PET-OMAD-S (machine-learned potential) gives PbF₂ (Fm3̄m) a Poisson's ratio (Hill average) of 0.371, a longitudinal speed of sound in a polycrystal of 3.425 km/s, a transverse speed of sound in a polycrystal of 1.551 km/s and an elastic Debye temperature of 202.1 K. In the lab, it shows a Poisson's ratio of 0.334 (fluorite, 298 K, Hill average of single-crystal elastic constants, resonance), a longitudinal speed of sound of 3.43 km/s (fluorite, polycrystal), a transverse speed of sound of 1.717 km/s (fluorite, single crystal, 300 K, Hill average of single-crystal constants, ultrasonic pulse) and a Debye temperature of 218 K (β).
PET-MAD-S 1.6 (machine-learned potential) gives ordered Ge₀.₅Sn₂.₅C (Pmm2) (remark: without LO-TO splitting) a highest zone-center phonon frequency of 646 cm⁻¹.
WC predicts that fcc Pt (+1% biaxial strain in the (110) plane) has a theoretical band gap of 0.00 eV. Experiment gives unstrained Pt (Fm-3m) a band gap of 0 eV (a metal, no gap).
hybrid DFT (HSE06) gives ZrNbW₂Ge₂ (P4mm) a density of states within about 0.2 eV of the Fermi level of 0.450 states/eV per atom.
r2SCAN+D3(BJ) gives TiZr3SeTe7 (Pm) a density of states within about 0.4 eV of the Fermi level of 0.321 states/eV per atom.
hybrid DFT (HSE06) predicts that HfZr₂CN₂ (Immm) has a density of states within about 0.2 eV of the Fermi level of 0.216 states/eV per atom.
DFT-PBEsol gives Zr₃In₂Al (P4/mmm) an elastic constant C33 of 153.9 GPa, an elastic constant C44 of 87.31 GPa, a Drude plasma energy (mean over directions) of 4.628 eV, a Drude plasma energy (in the basal plane) of 5.265 eV, a Drude plasma energy (along c) of 2.966 eV and a resistivity times mean free path, ρλ (mean over directions) of 11.71 10⁻¹⁶ Ω m².
DFT (r2SCAN) predicts that Zr₃Pd₄Bi₂As₂ (I4̄2m) has a mean electron effective mass of 0.25 electron masses.
DFT-PBEsol predicts that Y₂TaNbO₈ (P2) has a formation energy of -3.30 eV per atom.
DFT-PBEsol gives Ag4LaY (F-43m) a Poisson's ratio (Hill average) of 0.369, a longitudinal speed of sound in a polycrystal of 3.623 km/s, a transverse speed of sound in a polycrystal of 1.653 km/s and an elastic Debye temperature of 199.8 K.
optB88-vdW predicts that InTe (C2/m) (on the lattice of InSe) has a theoretical band gap of 0.67 eV. In experiments on unstrained InTe (tetragonal TlSe-type, I4/mcm), the band gap is 0.4 eV (77 K, scanning tunnelling spectroscopy).
DFT (r2SCAN) predicts that MgZr₃Pt₂PdAl₂ (Amm2) has a formation energy of -0.93 eV per atom.